Simulation summary

| compound | symmetry | case | theory | remark | result | experiment |
|---|---|---|---|---|---|---|
| CMoTi | P3m1, trigonal | Mo$_\text{Ti}^{0}$ center, 27-atom cell, from the pure elements | PBEsol | doubtful: it includes the strain energy of another functional's geometry | formation energy 0.81 eV | - |
| C49 Si$_2$Zr (001) surface | - | 9.1 Å film | SevenNet-0 (machine-learned potential) | - | surface energy 1.69 J/m² | - |
| InTe | P-6m2 | neutral Te vacancy (site 2 of 2), 32-atom cell | HSE06+D3(BJ) | - | calculated widest gap near the Fermi level 0.282 eV; calculated gap between filled and empty levels 0.282 eV | undoped InTe (tetragonal TlSe-type, I4/mcm): band gap = 0.4 eV (77 K, scanning tunnelling spectroscopy) |
| HfSe$_2$Te$_2$Zr | Pm, monoclinic | free-standing 2D crystal, 2 layers | rev-vdW-DF2 | doubtful | work function 5.11 eV | - |
| wurtzite GaN | P6$_3$mc, hexagonal | - | PBE | - | calculated smallest direct gap 1.910 eV | band gap = 3.44 eV (2H, direct) |
| CrNaSe$_2$ (11-20) surface | R-3m, rhombohedral | 5.6 Å film | PBE | - | largest spin moment on one atom 3.656 μB | - |
| AsSbSe$_2$Te | R3m, rhombohedral | free-standing 2D crystal, 2 layers | PBE+D3(BJ) | - | calculated band gap 0.42 eV | - |
| AlSiY (100) surface | Cmcm, orthorhombic | 6.0 Å film | PBE | - | density of states within about 0.2 eV of the Fermi level 0.473 states/eV per atom | - |